{"formula": "MgCd2ZnS4", "sg": "Pm", "case": "substitutional Cl on the S site (next to 3 Cd and 1 Zn), doped with 12.5% chlorine", "xc": "r²SCAN", "a-axis length [Å]": 6.843, "length of lattice vector b [Å]": 4.001, "cell parameter along the c axis [Å]": 6.943, "mean dopant-site bond length (CN = 4) [Å]": 2.642, "per-atom volume change ΔV/V_0 [%]": 2.393}
{"formula": "WMo3Se2Te6", "sg": "P3m1", "case": "substitutional Sc on the W site, on 1 of 4 sublattice sites", "xc": "rVV10", "a-axis length [Å]": 3.556, "cell parameter along the c axis [Å]": 27.94, "mean dopant-site bond length (CN = 6) [Å]": 2.780, "per-atom volume change ΔV/V_0 [%]": 1.189}
{"formula": "Mn3Se2Te", "sg": "P-3m1", "xc": "GGA-PBEsol", "a-axis length [Å]": 3.826, "cell parameter along the c axis [Å]": 9.371}
{"formula": "Ga3As2Sb", "sg": "I-4m2", "xc": "GGA-PBEsol", "a-axis length [Å]": 4.132, "cell parameter along the c axis [Å]": 17.44, "calculated density [g/cm3]": 5.363, "mean NN distance [Å]": 2.508, "shortest interatomic distance [Å]": 2.488}
{"formula": "Pt2CdZn", "sg": "P4/mmm", "xc": "r²SCAN", "a-axis length [Å]": 2.924, "cell parameter along the c axis [Å]": 7.314, "calculated density [g/cm3]": 15.09, "mean NN distance [Å]": 2.701, "shortest interatomic distance [Å]": 2.638, "experimental value": "a = 2.9, c = 7.24 Å (Guinier powder diffraction)"}
{"formula": "MoSSe", "sg": "Cm", "case": "substitutional P on the S site (site 4 of 4), on 1 of 8 sublattice sites", "xc": "PBE+D3(BJ)", "a-axis length [Å]": 24.98, "length of lattice vector b [Å]": 3.225, "cell parameter along the c axis [Å]": 5.581, "mean dopant-site bond length (CN = 3) [Å]": 2.413, "per-atom volume change ΔV/V_0 [%]": -1.140}
{"formula": "CsGdCdTe3", "sg": "Cmcm", "xc": "GGA-PBEsol", "a-axis length [Å]": 4.485, "length of lattice vector b [Å]": 16.75, "cell parameter along the c axis [Å]": 11.69, "experimental value": "a = 4.512, b = 16.783, c = 11.818 Å (293 K, diffraction, on the paper's own axes)"}
{"formula": "GeBi2Sb2Te7", "sg": "P3m1", "case": "substitutional Br on the Te site (site 5 of 7), on 1 of 21 sublattice sites", "xc": "rev-vdW-DF2", "a-axis length [Å]": 4.384, "cell parameter along the c axis [Å]": 23.44, "mean dopant-site bond length (CN = 6) [Å]": 3.231, "per-atom volume change ΔV/V_0 [%]": 0.622}